Simulation summary

* InGa₃Al₂N₆ (indium gallium aluminum nitride) in Cm, #8, uniaxial strain ∥ [010]: +2%: PBE me* 0.18 m₀
* ZrS₃ (zirconium sulfide) in P2₁/m, #11, +2% (001) biaxial strain: MACE-MPA-0+D3(BJ) (machine-learned potential) ΔE vs. the undeformed cell 6.765 meV per atom, average in-plane stress (tensile positive) 2.542 GPa
* TaRuS4 in P21/c, at 10 GPa: r²SCAN volume 15.9 A^3/atom
* MnNiAs₂ (manganese nickel arsenide) in P3̄m1, #164, -2.4% (0001) biaxial strain: PBE (remark: not the ground state) total magnetic moment per atom 0.54 Bohr magnetons per atom
* InPb₃ intermetallic in Fm3̄m, #225: PET-OMat-S (machine-learned potential) min. optical phonon freq. at Γ (imag. as negative) 43.99 cm⁻¹
* SnGeSeS₃ in P1, #1: PBE formation energy -0.28 eV atom⁻¹
* niningerite (MgS): PBE volume 18.3 A^3/atom; vs measured: volume = 17.61 Å³/atom (diffraction)
* CaZn3O4 in Pm: MACE-MPA-0 (machine-learned potential) bulk elastic modulus 106 GPa